Calculated properties

With PW91, we obtain for rock-salt TaC (Fm-3m) a volume of 11.2 Å³ per atom. In experiments on it, the volume is 11.04 Å³/atom (diffraction).
Calculations on Al<sub>3</sub>Ga<sub>3</sub>AsP<sub>5</sub> (P1) with DFT (PBE) yield a volume of 21.3 Å³ per atom.
Calculations on lithium calcium phosphide (LiCaP) (P-62m) (under biaxial strain of -1% in the (0001) plane) with PET-OMAD-S+D3(BJ) (machine-learned potential) yield a volume of 17.5 Å³ per atom.
Calculations on magnesium zinc oxide (Mg<sub>4</sub>Zn<sub>3</sub>O<sub>7</sub>) (R-3m) (+3% uniaxial deformation along [1-100]) with SevenNet-0 (machine-learned potential) yield a volume of 10.0 Å³ per atom.